At the r²SCAN level, rhombohedral Pt₃FeHf₂ in R3̄m shows an electronic density of states near the Fermi level (within about 0.2 eV) of 0.511 states/eV per atom, a spin polarization near EF of -36.68 % and a maximum site-projected spin moment of 3.001 Bohr magnetons. According to PBE+D4, a freestanding sheet of GaAuSSe (remark: doubtful) has a WF of 5.42 eV. At the r²SCAN+rVV10 level, trigonal SnSeTe in P3̄m1 shows a calculated bandgap of 0.00 eV. According to r²SCAN+D3(BJ), hexagonal AlB₂As₃ in P6̄m2 has an electronic density of states near the Fermi level (within about 0.4 eV) of 0.249 states/eV per atom. At the SevenNet-l3i5 (machine-learned potential) level, monoclinic Ta₂LuY₅O₁₄ in C2/m shows a lowest ω_opt(Γ) (< 0 if imaginary) of -101.7 cm-1. At the PBEsol level, tetragonal CrO in P4₂/mmc (biaxially strained by -0.8% in the (001) plane) shows a maximum site-projected spin moment of 2.995 Bohr magnetons, a strain energy of 0.584 meV/atom and an average of the two in-plane principal stresses (tension taken as positive) of -0.832 GPa. At the GFN1-xTB (tight binding) level, rhombohedral GeSi₁₃ in R3m (biaxially strained by +2.4% in the (0001) plane) shows a calculated minimum vertical band gap of 0.991 eV. At the PBE+U level, triclinic NiCs₃F₆ in P1̄ shows a net magnetization of 0.30 Bohr magnetons per atom. According to PET-OMat-S (machine-learned potential), Ti2IrCu in P21/m (remark: without LO-TO splitting) has an ω_max(Γ) of 282 cm-1. According to MACE-MPA-0 (machine-learned potential), rhombohedral Al₂LuYO₆ in R3 has a V/N of 10.3 A^3/atom. According to SevenNet-0+D3(BJ) (machine-learned potential), rhombohedral AlGaIn₂As₄ in R3m has a V/N of 25.5 A^3/atom. According to PET-OMAD-S (machine-learned potential), erniggliite (Tl₂As₂SnS₆) has a V/N of 24.9 A^3/atom. In experiments on Tl2As2SnS6 (P-3), the volume is 25.17 Å³/atom (diffraction). According to vdW-DF-C09, GaBP2 in P3m1 has a lowest ω_opt(Γ) (< 0 if imaginary) of 111.0 cm-1. At the revTPSS level, rhombohedral FeRuSc₂O₆ in R3 shows an electronic density of states near the Fermi level (within about 0.2 eV) of 0.446 states/eV per atom, a spin polarization near EF of 73.87 % and a maximum site-projected spin moment of 3.733 Bohr magnetons. According to PBE+D3(BJ), Ga2SeS in P-6m2 (-1.6% uniaxial strain along [11-20]) has a strain energy of 1.892 meV/atom and a uniaxial stress σ (positive in tension) of -1.542 GPa. At the PBE level, rutile TiO2 in P42/mnm (+2.25% biaxial strain in the (001) plane) shows a lowest ω_opt(Γ) (< 0 if imaginary) of -139.1 cm-1, an average ε∞ of 7.771 and a directionally averaged long-wavelength refractive index of 2.788. Experimentally, unstrained TiO2 (rutile, P42/mnm) has an electronic permittivity of 7.37 (weighted mean over directions) and a refractive index of 2.75 (at 589 nm). At the PBE level, orthorhombic NiRu₃ in Cmc2₁ (uniaxially strained by -2% along [001]) shows an electronic density of states near the Fermi level (within about 0.2 eV) of 1.068 states/eV per atom, a strain energy of 6.672 meV/atom and a uniaxial stress σ (positive in tension) of -8.420 GPa. According to PBEsol, tetragonal Zr₂HfGeO₈ in P4̄m2 (at p = 8 GPa) has a calculated bandgap of 1.25 eV. At the PBE+U level, tetragonal IrCoNaO₄ in P4₁22 shows an a of 6.208 Å and a lattice parameter c of 8.599 Å. At the PBE+D3(BJ) level, tetragonal In₂ZnTe₄ in I4̄ shows a harmonic average of the effective mass of holes over crystal directions of 0.185 m_e. At the PBEsol level, Pb2BiNbO6 in Amm2 shows a harmonic average of the effective mass of holes over crystal directions of 0.620 m_e. According to LDA, SrNiO2 in Cmcm (no spin) (remark: doubtful: it includes the strain energy of another functional's geometry) has an E − E(FM start) of 5.62 meV per Ni atom. According to PBE, rhombohedral NbZrC₂ in R3̄m (uniaxially strained by -0.75% along [0001]) has an a of 3.241 Å, a lattice parameter c of 15.80 Å, a mass density of 7.215 g/cm3, an avg. NN distance rNN of 2.271 Å, a shortest C–neighbor distance in the first coordination shell of 2.254 Å and a longest center-to-vertex distance in the C coordination polyhedron of 2.323 Å. According to r²SCAN, CaZnPI in R3m has a calculated minimum vertical band gap of 2.204 eV. According to PBEsol, orthorhombic MoWTa₂P₄ in Pmm2 (uniaxially strained by -1% along [100]) has an electronic density of states near the Fermi level (within about 0.2 eV) of 0.425 states/eV per atom, a strain energy of 1.157 meV/atom and a uniaxial stress σ (positive in tension) of -2.492 GPa. At the GFN1-xTB (tight binding) level, trigonal TiMoS₄ in P3̄m1 (biaxially strained by -1.5% in the (0001) plane) (remark: doubtful: it relaxed to a cell whose proportions differ from the given one's by over 8%) shows a calculated bandgap of 0.09 eV. According to PBEsol, Ta3Nb3Sn2 in Pmm2 (+2% uniaxial strain along [100]) has an electronic density of states near the Fermi level (within about 0.2 eV) of 1.223 states/eV per atom, a strain energy of 4.684 meV/atom and a uniaxial stress σ (positive in tension) of 3.728 GPa. According to MACE-MPA-0+D3(BJ) (machine-learned potential), rhombohedral SnSb₂O₆ in R3 (uniaxially strained by +1.5% along [112̄0]) has a V/N of 15.0 A^3/atom. At the PET-OMat-S (machine-learned potential) level, rhombohedral Mo₃W₅ in R32 shows a Hill-averaged shear modulus GH of 116.0 GPa, a Young's modulus (Voigt–Reuss–Hill average) of 303.1 GPa, a second-order elastic constant C11 of 406.6 GPa, a second-order elastic constant C12 of 172.2 GPa, a second-order elastic constant C13 of 204.1 GPa and a second-order elastic constant C33 of 374.3 GPa. According to HSE06@PBE, orthorhombic Al₄GaP₅ in Imm2 (in the GaAl₄As₅ lattice) has a calculated bandgap of 2.46 eV. According to r²SCAN, TaMoC2 in P4/mmm (on the lattice of ZrTaC2) has an electronic density of states near the Fermi level (within about 0.2 eV) of 0.527 states/eV per atom, a mean Fermi velocity ⟨vF⟩ of 6.219 10⁵ m/s, a Hill-averaged shear modulus GH of 149.0 GPa, a Young's modulus (Voigt–Reuss–Hill average) of 361.4 GPa, a second-order elastic constant C11 of 398.6 GPa and a second-order elastic constant C12 of 114.8 GPa. According to PBE, Hg4P in R-3m has an electronic density of states near the Fermi level (within about 0.2 eV) of 0.507 states/eV per atom.